Simulation summary

ZrOs (Pm-3m), (110) surface, 11.6 Å film by PET-MAD-S 1.6 (machine-learned potential) => surface energy γ 2.61 J/m2
Hf2Zr3S10, As substituting for S (site 1 of 5) in a sheet, 10% As by GGA-PBEsol => E_vac − EF 6.09 eV
Cs2Pb2Sn2O7 (P-3) by GGA-PBE (remark: doubtful) => directionally averaged hole effective mass (harmonic mean) 4.667 m_e
tetragonal LaPd2As2 (I4/mmm), (100) slab, 8.7 Å thick by GGA-PBE => surface energy γ 0.99 J/m2
α-lithium aluminate, (11-20) slab, 14.0 Å thick by AM05 (remark: doubtful) => EA 2.83 eV
monoclinic GeSi5 (Cm), neutral germanium-on-silicon antisite defect (Ge_Si) (site 5 of 10), Ge-rich case, periodic cell with 36 atoms by MACE-MPA-0 (machine-learned potential) => E_form 0.14 eV
W (Im-3m), (110) surface, 8.9 Å film by GGA-PBEsol => E_vac − EF 4.95 eV [measured: work function = 5.3 eV (bcc, single crystal, (110) face, thermionic emission)]
Fe2P-type Pt2Ge (P-62m), (10-10) slab, 5.9 Å thick by SCAN => electronic density of states near the Fermi level (within about 0.2 eV) 0.423 states/eV per atom
rhombohedral LiAgTa2O6 (R3), neutral oxygen vacancy (V_O) (4-fold site), 40-atom simulation cell by GGA-PBE => calculated largest spacing between adjacent energy levels near the Fermi level 0.938 eV, calculated occupied-unoccupied gap 0.774 eV
monoclinic ZrO2 (P21/c) by PET-OMAD-S+D3(BJ) (machine-learned potential) => mean atomic volume 11.3 Å^3/atom [measured: volume = 11.73 Å³/atom (298 K, diffraction)]
trigonal SnGe7Si4 (P3m1), neutral germanium-on-silicon antisite defect (Ge_Si) (site 1 of 4), supercell size: 36 atoms, reference: pure elements by GGA-PBEsol => E_form -0.07 eV
monoclinic Pt3Au (C2/c) by GGA-PBEsol => length of lattice vector a 9.689 Å, b-axis lattice constant 5.584 Å, unit cell dimension c 4.833 Å, mass per unit volume 21.05 g cm⁻³, average distance from each atom to its closest neighbor 2.764 Å, lattice parameter β (conventional cell) 109.3 deg
monoclinic MoReS2Te2 (Cm) by r2SCAN+rVV10 => electronic density of states near the Fermi level (within about 0.2 eV) 0.394 states/eV per atom
BaSbCl (Cc), (010) surface, 5.3 Å film by SCAN (remark: doubtful: it includes the strain energy of another functional's geometry) => surface energy γ -0.16 J/m2
Al2SeS, sheet by PET-OMAD-S (machine-learned potential) => max. Γ phonon freq. (computed cell) 473.5 cm⁻¹
trigonal NiAl2 (P-3m1) by PET-OMat-S (machine-learned potential) => mean atomic volume 13.8 Å^3/atom